Computed values

Crystal  Symmetry  System  Method  Remark  Bulk modulus K [GPa]  lab value
Ga2PAs  #115  at the lattice parameters of Al2PAs  PET-MAD-S 1.6 (machine-learned potential)  -  67  -
Hf2Zr2TiSe10  #166  -  SevenNet-l3i5 (machine-learned potential)  doubtful: it relaxed to a cell whose proportions differ from the given one's by over 8%  81  -
WMo3S6Se2  #8  -  GFN1-xTB (tight binding)  doubtful: it relaxed to a cell whose proportions differ from the given one's by over 8%  54  -
IrCu2  #164  -  PET-OMAD-S (machine-learned potential)  -  212  -
AuMnSb  #119  -  PET-OMat-S (machine-learned potential)  -  76  -
CdSc2SnO6  #187  -  MACE-MPA-0 (machine-learned potential)  -  111  -
Pb4C3Ge  #115  -  PET-OMat-S (machine-learned potential)  -  64  -
SrCuGaP2  #119  -  WC  -  72  -
Si7Ge  P-43m  -  GFN1-xTB (tight binding)  -  82  -
LiNbSO  #25  -  MACE-MPA-0 (machine-learned potential)  -  82  -
platinum (Pt)  -  -  CHGNet 0.3.0 (machine-learned potential)  -  237  bulk modulus 276 GPa (fcc, 298 K, annealed)
ScBN2  P4/mmm  -  MACE-MPA-0 (machine-learned potential)  -  224  -
copper (Cu)  -  -  GFN1-xTB (tight binding)  -  72  bulk modulus 137.3 GPa (fcc, 300 K, resonant ultrasound spectroscopy)
AgCu2Co2  R3m  -  EAM (force field)  -  132  -
Hf2Sn2PI  #99  -  DFT-PBE  -  89  -
HfPtSi  #216  -  DFT-PBE  -  162  -
WZ indium monophosphide  -  -  GFN1-xTB (tight binding)  -  68  InP (F-43m): bulk modulus 73 GPa
FeCo6Pt  #123  -  EAM (force field)  -  175  -
Co2CTe  #31  -  PET-OMat-S (machine-learned potential)  -  138  -
SnSiO4  #164  -  rigid-ion Morse (force field)  -  92  -
HfNbN2  P4/mmm  on the lattice of HfZrN2  PET-OMat-S (machine-learned potential)  -  223  -
KEuAg2As2  #164  -  PET-OMat-S (machine-learned potential)  -  35  -
In2TeSe  #160  -  PBE+D3  -  25  -
HfZr2MoN4  Pmm2  -  SevenNet-l3i5 (machine-learned potential)  -  266  -
2H-elemental silicon  -  -  DFT-PBE  -  89  Si (Fd-3m): bulk modulus 98 GPa (isothermal)
WCo7  #123  -  SevenNet-l3i5 (machine-learned potential)  -  214  -
MoIn2B2  #44  -  PET-MAD-S 1.6 (machine-learned potential)  -  104  -
rock-salt indium mononitride  -  -  DFT-PBEsol  -  167  bulk modulus 170 GPa
PbSnCl6  #146  -  PBE+D3  -  13  -
GaAlAsSb  #156  -  DFT-PBEsol  -  59  -
Cd3Hg3S5Se  #156  -  DFT-PBEsol  -  59  -
NbRh3  #221  -  CHGNet 0.3.0 (machine-learned potential)  -  237  -